{"compound": "CaAu5Si2", "space_group": "Immm", "method": "HSE06 hybrid DFT", "formation energy from the elements [eV atom⁻¹]": -0.3}
{"compound": "tetragonal lanthanum platinum germanide (LaPt₃Ge)", "space_group": "P4mm, no. 99", "method": "DFT (PBEsol)", "bulk modulus B0 [GPa]": 148}
{"compound": "rhombohedral intermetallic La₄In₃", "space_group": "R-3, no. 148", "method": "DFT (PBEsol)", "formation energy from the elements [eV atom⁻¹]": -0.5}
{"compound": "rhombohedral lead cadmium tin telluride (Pb₂CdSnTe₄)", "space_group": "R-3m, no. 166", "method": "BEEF-vdW", "formation energy from the elements [eV atom⁻¹]": -0.4}
{"compound": "tetragonal CdMg₄S₂Se₃", "space_group": "I-4m2, no. 119", "method": "r2SCAN meta-GGA", "V/N [Å^3/atom]": 25}
{"compound": "monoclinic CoGeF₄", "space_group": "C2/c, no. 15", "method": "DFT (PBEsol)", "remark": "doubtful", "conduction-band effective mass [m_e]": 7.69}
{"compound": "tetragonal U₃Si (triuranium silicide)", "space_group": "I4/mcm, no. 140", "lab value": "volume 19.77 Å³/atom (diffraction)", "method": "r2SCAN meta-GGA", "V/N [Å^3/atom]": 19}
{"compound": "SrSi2-type barium disilicide", "system": "+2.4% biaxial strain in the (001) plane", "lab value": "unstrained BaSi2 (orthorhombic): band gap 1.3 eV (polycrystal, resistivity vs temperature)", "method": "evGW@r2SCAN", "remark": "doubtful", "theoretical bandgap energy [eV]": 0.2}
{"compound": "AgInGeSe4", "space_group": "I-4", "method": "r2SCAN meta-GGA", "V/N [Å^3/atom]": 27}
{"compound": "rhombohedral H₄GeNI₃", "space_group": "R3, no. 146", "method": "HSE06+BSE", "50th-percentile optical transition energy [eV]": 4.227}
{"compound": "MnAg6Pt2", "space_group": "Immm", "system": "spins ferromagnetic", "method": "DFT (PBEsol)", "D(E) averaged from about 0.4 eV below to about 0.4 eV above EF [states/eV per atom]": 0.308, "spin polarization near the Fermi level [%]": -4.84, "highest spin moment of any atom [μB]": 3.984}
{"compound": "tetragonal calcium silver silicide (CaAg₂Si₂)", "space_group": "I4/mmm, no. 139", "system": "-2.4% biaxial strain in the (100) plane", "method": "r2SCAN meta-GGA", "c-axis lattice parameter [angstrom]": 10.29, "mass per unit volume [g/cc]": 5.616, "mean nearest-neighbour (NN) spacing [angstrom]": 2.560, "minimum first-shell distance around Ag [angstrom]": 2.548, "first-shell Ag bond distance (max.) [angstrom]": 2.583, "out-of-plane strain normal to (100) [%]": 1.713}
{"compound": "orthorhombic cobalt nickel silicide (Co₂Ni₃Si₁₀)", "space_group": "Immm, no. 71", "system": "+1.2% biaxial strain in the (001) plane", "method": "revTPSS", "D(E) averaged from about 0.4 eV below to about 0.4 eV above EF [states/eV per atom]": 0.179}
{"compound": "orthorhombic Ag₃VO₄ (silver orthovanadate)", "space_group": "Imm2, no. 44", "method": "DFT (PBEsol)", "formation energy from the elements [eV atom⁻¹]": -0.9}
{"compound": "orthorhombic Y₄Sb₃Bi", "space_group": "Cmmm, no. 65", "method": "r2SCAN meta-GGA", "V/N [Å^3/atom]": 30}
{"compound": "InAl5P2As4", "space_group": "Cm", "method": "HSEsol", "theoretical smallest direct gap [eV]": 2.204}